According to HSE06 hybrid DFT, VSe (P63/mmc) (-2% biaxial strain in the (0001) plane) (remark: not the ground state) has a largest atomic spin magnetic moment of 2.723 Bohr magnetons, an elastic strain energy of 7.580 meV/atom and a mean in-plane stress (negative in compression) of -3.176 GPa.
At the DFT (PBEsol) level, Zn<sub>2</sub>InBi<sub>2</sub> (I4/mmm) shows an electronic DOS in a window of about ±0.2 eV centered on the Fermi energy of 0.370 states/eV per atom, a shear modulus (VRH average) of 10.92 GPa, a Hill Young's modulus E<sub>H</sub> of 30.01 GPa, an elastic stiffness c11 of 51.68 GPa, an elastic stiffness c12 of 35.95 GPa and an elastic stiffness c13 of 31.97 GPa.
At the DFT (PBEsol) level, Al<sub>6</sub>PSb<sub>5</sub> (Pmmm) shows an atomic volume of 21 A^3/atom.
At the SevenNet-l3i5 (machine-learned potential) level, Ag2CuPbSe4 (I-4) shows an elastic stiffness c44 of 11.86 GPa, a Poisson's ratio (Hill) of 0.408, an isotropic aggregate V<sub>P</sub> of 3.040 km/s, a v<sub>t</sub> (polycrystal) of 1.199 km/s and a θ<sub>D</sub> from the mean sound velocity of 134.6 K.
At the SevenNet-0 (machine-learned potential) level, CsGaCl<sub>3</sub> (Fm-3m) shows a shear modulus (VRH average) of 11.06 GPa, a Hill Young's modulus E<sub>H</sub> of 28.31 GPa, an energy relative to the Pm-3m phase of -34.54 meV/atom, a Poisson's ratio (Hill) of 0.279, an isotropic aggregate V<sub>P</sub> of 3.239 km/s and a v<sub>t</sub> (polycrystal) of 1.792 km/s.
According to r2SCAN meta-GGA, Zn3Al2S5Se (R3) (+3% biaxial strain in the (0001) plane, other dimensions held) has a threshold energy for strong absorption (10 per micrometer) of 3.893 eV, a reflectivity R(λ = 589 nm) of 17.21 %, a refractive index n (λ = 589 nm) of 2.418, an extinction coefficient κ (λ = 589 nm) of 0.000, a refractive index n (λ = 193 nm) of 2.369 and an extinction coefficient κ (λ = 193 nm) of 1.608.
At the DFT-LDA level, Ni<sub>3</sub>Cu (Pmm2) shows an electronic DOS in a window of about ±0.2 eV centered on the Fermi energy of 1.445 states/eV per atom, an average Fermi velocity of 1.873 10⁵ m/s, a spin polarization near E<sub>F</sub> of -67.26 %, a largest atomic spin magnetic moment of 0.490 Bohr magnetons, a magnetocrystalline anisotropy per atom (positive favours an easy axis over an easy plane) of -0.018 meV/atom and a magnetocrystalline anisotropy constant K (K > 0 for an easy axis) of -0.282 MJ/m³.
According to DFT (PBEsol), VMnFeMg (P4<sub>2</sub>/mmc) (remark: doubtful) has an atomic volume of 13 A^3/atom.
At the PET-MAD-S 1.6+D3(BJ) (machine-learned potential) level, YHCl2 (P63/mmc) (+0.5% uniaxial strain along [1-100]) shows an atomic volume of 20 A^3/atom.
According to LAK, Hf7Mo (I4/mmm) has a calculated E<sub>g</sub> of 0.0 eV.
Measurements on Al2Se3 (Cc) at ambient pressure find a volume of 24.63 Å³/atom (diffraction). According to DFT (PBEsol), Al2Se3 (Pna21) (at 3 GPa) has an atomic volume of 21 A^3/atom.
According to HSE06 hybrid DFT, CsRbPdSe<sub>2</sub> (C2/m) (C2/m atomic arrangement with 71% mixed pairs) has a lattice parameter a of 11.16 Å, a lattice constant b of 7.816 Å, a cell parameter along the c axis of 7.662 Å, a ρ of 5.104 g/cm³ and a nearest-neighbor distance averaged over all atoms of 2.935 Å.